Calculated properties

Calculations on MoCoRhCu intermetallic (space group I-4m2, tetragonal) with revPBE yield a mean density of states in a window of roughly ±0.2 eV centred on EF of 0.832 states/eV per atom and a Fermi-surface average of vF of 3.032 10⁵ m/s.
With GGA-PBE, we obtain for ScP2 (space group P6/mmm) a mean density of states in a window of roughly ±0.2 eV centred on EF of 0.472 states/eV per atom and a Fermi-surface average of vF of 8.104 10⁵ m/s.
Calculations on TaMo3 intermetallic (space group P4/mmm, tetragonal) with GGA-PBE yield a mean density of states in a window of roughly ±0.2 eV centred on EF of 0.492 states/eV per atom and a Fermi-surface average of vF of 6.898 10⁵ m/s.
With optB88-vdW, we obtain for PtCuAl2 intermetallic (space group P3m1, trigonal) a mean density of states in a window of roughly ±0.2 eV centred on EF of 0.375 states/eV per atom.
Calculations on lead beryllium phosphide (PbBe2P2) (space group P-3m1, trigonal) with r²SCAN yield a mean density of states in a window of roughly ±0.2 eV centred on EF of 0.135 states/eV per atom.
With r²SCAN, we obtain for yttrium arsenide (YAs) (space group Fm-3m, cubic) (lattice parameters set to YSb values) a mean density of states in a window of roughly ±0.2 eV centred on EF of 0.035 states/eV per atom.
With GGA-PBEsol, we obtain for delta′-NbN (space group P63/mmc) (-1.2% biaxial strain in the (0001) plane) a mean density of states in a window of roughly ±0.2 eV centred on EF of 0.188 states/eV per atom, a Fermi-surface average of vF of 4.669 10⁵ m/s, a direction-averaged ωp of 3.348 eV, a Drude plasma frequency for light polarized in the basal plane of 3.142 eV, a ħω_p,c of 3.727 eV and a direction-averaged ρλ of 21.98 10⁻¹⁶ Ω m². In the lab, NbN (Fm-3m) shows a plasma energy of 7.17 eV (film, 295 K, Drude-Lorentz fit to published optical spectra), a plasma energy of 10.6 eV (film, ellipsometry) and a plasma energy of 8.89 eV (film, Drude-Lorentz fit to a published dielectric function).
With GGA-PBEsol, we obtain for Mo (space group Im-3m, cubic) (15 GPa) a mean density of states in a window of roughly ±0.2 eV centred on EF of 0.608 states/eV per atom, a Fermi-surface average of vF of 8.356 10⁵ m/s, a direction-averaged ωp of 9.387 eV and a direction-averaged ρλ of 5.450 10⁻¹⁶ Ω m². Experimentally, Mo (Im-3m) has a product of resistivity and mean free path of 7.7 10⁻¹⁶ Ω m² (film, 295 K, by Fuchs' model, Fuchs-Sondheimer fit of resistivity against thickness). Experimentally, Mo (Im-3m) at ambient pressure has a plasma energy of 7.5 eV.
With GGA-PBEsol, we obtain for α′-Ag3In (space group Pm-3m, cubic) (5 GPa) (remark: doubtful) a mean density of states in a window of roughly ±0.2 eV centred on EF of 0.281 states/eV per atom.
With GGA-PBE, we obtain for TaWSi4 (space group Cmmm) a mean density of states in a window of roughly ±0.2 eV centred on EF of 0.229 states/eV per atom.
Calculations on TaMo2 intermetallic (space group P-3m1, trigonal) (lattice parameters set to WMo2 values) with GGA-PBEsol yield a mean density of states in a window of roughly ±0.2 eV centred on EF of 0.494 states/eV per atom, a Fermi-surface average of vF of 7.662 10⁵ m/s, a direction-averaged ωp of 8.024 eV, a Drude plasma frequency for light polarized in the basal plane of 7.889 eV, a ħω_p,c of 8.286 eV and a direction-averaged ρλ of 7.077 10⁻¹⁶ Ω m².
With r²SCAN, we obtain for fluorite-type LaH2 (space group Fm-3m) (+0.5% biaxial strain in the (001) plane) a mean density of states in a window of roughly ±0.2 eV centred on EF of 0.306 states/eV per atom, a Fermi-surface average of vF of 5.315 10⁵ m/s, a direction-averaged ωp of 3.958 eV, a Drude plasma frequency for light polarized in the basal plane of 3.936 eV, a ħω_p,c of 4.001 eV and a direction-averaged ρλ of 17.40 10⁻¹⁶ Ω m². Experiment gives LaH2 (Fm-3m) a plasma energy of 3.88 eV (film, ellipsometry).